DFT results

Compound, Space group, Case, experimental value, Method, Remark, Result
stannous telluride, Cmcm, -, SnTe (Fm-3m): volume = 31.45 Å³/atom (diffraction), r2SCAN+rVV10, -, V/N 37.9 Å3/atom
H2GaBr5, P1, -, -, optB88-vdW, -, hole effective mass (harmonic mean over directions) 1.277 m_0
RhAl3, Pmmn, -, -, LDA, doubtful: it includes the strain energy of another functional's geometry, formation enthalpy -0.58 eV per atom
CdGeBr6, R-3, -, -, HSE06, -, V/N 28.7 Å3/atom
ordered Mg0.2Zn0.8S0.2Se0.8, I-4m2, "ε_[001] = +1%, uniaxial", -, r2SCAN, -, computed E_gap 2.19 eV
Sr2ZnO3, Pnma, biaxially strained by -1% in the (100) plane, -, r2SCAN, -, d_max from O to its first coordination shell 2.013 angstrom; lattice strain Δd/d_0 of the (100) planes 0.878 %
LiNO2, Imm2, -, -, PBEsol, -, V/N 10.1 Å3/atom
ordered KCl0.5Br0.5, P4/mmm, -, -, PET-MAD-S 1.6 (machine-learned potential), -, V/N 33.7 Å3/atom